Computed values

Crystal & Symmetry & Case & Method & Remark & Theoretical band gap [eV] & observed \\
\hline
GaCsF4 & I-4m2, tetragonal & - & HSE06@PBE & - & 8.14 & - \\
InGaAl2Se6 & Pm & - & PBE0@PBE & - & 2.44 & - \\
ordered Ge1.5Si1.5N4 & Pm, monoclinic & sheared by +3% between the [100] and [010] axes & mBJ & - & 4.44 & - \\
Sb2S3 & - & atomically thin sheet & HSE06@PBE & - & 1.22 & - \\
Al6Ta3Hf3C10 & P3m1, trigonal & under 10 GPa pressure & rSCAN & - & 0.00 & - \\
Mo2WNbS8 & Pmm2, orthorhombic & under 6 GPa pressure & TPSS & - & 0.00 & - \\
ordered GaP0.5As0.5 & P3m1, trigonal & under 3 GPa pressure & GW (G0W0 from PBEsol) & - & 1.67 & GaP0.5As0.5 (alloy, F-43m) at ambient pressure: band gap = 2.0 eV (300 K) \\
FeBaO3 & Pm-3m, cubic & treated as non-magnetic & HSE06 & - & 0.00 & - \\
AlGa3N2AsP & Cm, monoclinic & -1.5% isotropic strain within the (010) plane & vdW-DF-cx & - & 0.00 & - \\
FeLaO3 & R-3c, rhombohedral & - & WC & - & 0.00 & - \\
PtCr3 & P63/mmc, hexagonal & - & vdW-DF-C09 & - & 0.00 & - \\
Pb4Pt & P4/nbm, tetragonal & under 6 GPa pressure & PBE & - & 0.00 & Pb4Pt (tetragonal, related to C16, P4/nbm) at ambient pressure: band gap = 0 eV (a metal, no gap) \\
Ga4In3As3Sb4 & R3m, rhombohedral & under uniaxial strain of +3% in the [0001] direction, other dimensions fixed & LDA & - & 0.00 & - \\
monoclinic HfO2 & - & - & PBE & - & 3.95 & band gap = 5.7 eV (monoclinic) \\
zircon-type YAsO4 & - & under uniaxial strain of +1.6% in the [100] direction, other dimensions fixed & PBE0@PBE & - & 6.32 & - \\
hexagonal GaInO3 & - & under 3 GPa pressure & PBE & - & 1.72 & GaInO3 (β-Ga2O3 type, C2/m) at ambient pressure: band gap = 3.3 eV (approximate) \\
PVO4 & I41/a & - & vdW-DF & doubtful & 0.00 & - \\
ordered CoSi0.5Ge0.5 & P4/mmm, tetragonal & uniaxial strain ε = +2% along [110] & LDA & - & 0.00 & - \\
InBN2 & R3m, rhombohedral & under 2.5 GPa pressure & HSE06@PBE & - & 1.93 & - \\
AlScYN3 & P3m1, trigonal & +1.5% (0001) biaxial strain, out-of-plane dimension fixed & r2SCAN0 & - & 2.40 & - \\
Al2GaN3 & C222, orthorhombic & under 2.5 GPa pressure & HSE06@PBE & - & 4.62 & Al2GaN3 (alloy, P63mc): band gap = 4.87 eV (film, optical transmittance and reflectance) \\
CdBr2 & - & atomically thin sheet & HSE06 & - & 4.38 & - \\
h-BN & P63/mmc, hexagonal & uniaxial strain ε = -2% along [1-100] & revPBE & - & 3.63 & unstrained BN (h-BN, P63/mmc): band gap = 5.9 eV (approximate) \\
BiLiO3 & R-3c, rhombohedral & - & PBE0@PBE & - & 2.42 & BiLiO3 (Pccn): optical gap = 1.7 eV (diffuse reflectance) \\